DFT results

r²SCAN run on W4FeB4 (C2/m) finished: modulus of elasticity in shear = 203 GPa, tensile modulus = 508 GPa
r2SCAN+rVV10 run on TiGeTe (P4/nmm) finished: magnetization M = 0.00 μ_B/atom
r²SCAN run on LiZnAlS3 (Cc) finished: max. k_t² = 1.0 %, piezoelectric charge coefficient d33 along the direction of its maximum = 3.7 pC/N, largest e33 over all crystal orientations = 0.28 C/m², maximum effective transverse piezoelectric coefficient e31,f = 0.25 C/m², g33,max = 53.4 mV m/N, largest ratio of the squared effective piezoelectric coefficient e31,f to the absolute permittivity = 1.0 GPa
HSE06 with spin-orbit coupling run on RbBiO3 (Pm-3m) finished: momentum-space separation Δk of the Weyl nodes nearest the Fermi energy from HSE06 = 0.00 Å⁻¹, log₁₀ of the HSE06 free-electron density n (cm⁻³) at 300 K = 20.9
r²SCAN run on Tb2Fe12As7 (P-6) finished: B0 = 108 GPa
HSE06 run on chalcopyrite LiAlTe2 finished: calculated bandgap = 3.08 eV
r²SCAN run on Ca2Pb3O8 (C2/m), (10-1) slab finished: γ_surf = 0.60 J m⁻²
r²SCAN run on La4In3 (I4/mmm) (remark: the magnetic order is undecided) finished: highest magnetic moment on any atom = 0.35 Bohr magnetons, saturation magnetization = 0.10 T, absolute value of the spin polarization at EF = 7 %, magnetic energy difference ΔE = E_other − EFM (lowest-energy other order) = 3 meV per magnetic atom
r2SCAN+rVV10 run on K2Mg4Bi2TeSe (P21) finished: average volume per atom = 31.6 Å^3/atom
r2SCAN+rVV10 run on BaHgGeSe4 (Ama2) finished: average volume per atom = 29.9 Å^3/atom [experiment: volume 29.65 Å³/atom (153 K, diffraction)]
r2SCAN+rVV10 run on Ta3W4GeSi13 (I4mm) finished: B0 = 216 GPa
r2SCAN+rVV10 run on Pb6ZrTe8 (Fm-3m) finished: calculated bandgap = 1.30 eV
HSE06 run on SiS (Pnma) finished: calculated bandgap = 0.36 eV
HSE06+D3 run on ordered Hf0.25Ti0.75O2 (P-4m2) finished: average volume per atom = 11.8 Å^3/atom
r²SCAN run on Na3SnCl7 (Cm) finished: high-frequency dielectric constant ε∞ (r2SCAN) = 2.46
r²SCAN run on Mg2Al3Si5 (P4/mmm), (215) slab (remark: perhaps lowered by a distortion) finished: γ_surf = 0.51 J m⁻²
r²SCAN run on CoCuAl3 (P-3m1) finished: electrical resistivity of a square nanowire 8 nm wide at 300 K (r2SCAN, with any SOC correction) = 17.8 uOhm cm, r2SCAN Drude scattering time τ of electrons at 300 K, including any SOC correction = 32.1 fs, phonon contribution to the resistivity at 77 K from Ziman's formula with the r2SCAN functional and any spin-orbit coupling (SOC) correction = 0.65 uOhm cm, plasma energy ħω_p (r2SCAN) = 4.40 eV, phonon-limited TCR at 300 K (r2SCAN, including any SOC correction) = 0.411 % per K, ρ_max/ρ_min over directions (r2SCAN, SOC-corrected where applicable) = 5.65
r²SCAN run on ScHfPt6 (Fm-3m), (331) slab finished: γ_surf = 2.34 J m⁻²
r²SCAN run on MoTc6Ge (P4/mmm) finished: highest magnetic moment on any atom = 0.81 Bohr magnetons, saturation magnetization = 0.00 T, absolute value of the spin polarization at EF = 0.00 %
r²SCAN run on SrNi2Si (R-3m), (10-14) slab, no spin finished: electron work function = 3.38 eV
r2SCAN with independent particles and HSE06's gap, at long wavelengths run on AgUS3 (R3c) finished: static birefringence Δn (IPA) = 0.200, static refractive index in the independent-particle approximation = 3.33
optB86b-vdW run on PoSe3 (P2/m) finished: mass density = 6.77 g/cm^3
r2SCAN+rVV10 run on ordered Ga0.2Al0.8As (R3m), temperature: 300 finished: lattice thermal conductivity along the most conductive direction at 300 K (BTE, r2SCAN) = 53.34 W/m·K, mean κ_lat at 300 K with no phonon–isotope scattering (r2SCAN phonon BTE) = 45.70 W/m·K, r2SCAN BTE 4ph share of heat-carrying phonon scattering at T = 300 K = 12.6 %, phonon MFP at 50% of cumulative κL at 300 K from the Boltzmann transport equation with r2SCAN = 204.9 nm, aa component of the lattice thermal conductivity tensor at 300 K (BTE with r2SCAN force constants) = 53.34 W/m·K, b-axis lattice thermal conductivity at 300 K from the Boltzmann transport equation with r2SCAN = 53.34 W/m·K
r²SCAN run on TiNbAlB6 (P-6m2) finished: electrical resistivity at 300 K = 14.7 uOhm cm
r2SCAN+rVV10 run on ordered Cd0.25Zn0.75Se (C2) finished: magnetization M = 0.00 μ_B/atom
r²SCAN run on Dy6WO12 (R-3) finished: mass density = 8.78 g/cm^3
r²SCAN run on SnTa2O6 (P-31m), (0001) slab (remark: may be polar) finished: γ_surf = 0.84 J m⁻²
strained cells' levels (r2SCAN, without spin-orbit coupling) run on Cu2ZnGeTeS3 (Cm) finished: hole deformation potential Ξh = 2.1 eV
Meep, on r2SCAN+rVV10 with the gap of HSE06 run on Ag2In2TeS3 (C2) finished: WGP extinction ratio at 193 nm = 32.3 dB, wire-grid transmission for the passed polarisation at 193 nm = 25 %
perturbation theory (r2SCAN) run on Y3InSe6 (Cmc21) finished: electronic relative permittivity εel provided to AMSET = 7.1
r²SCAN run on Fe4Co8Ga3Ge (R-3m) finished: magnetization M = 1.33 μ_B/atom
r2SCAN+rVV10 run on KNaCu6S4 (P-3m1) finished: average volume per atom = 21.2 Å^3/atom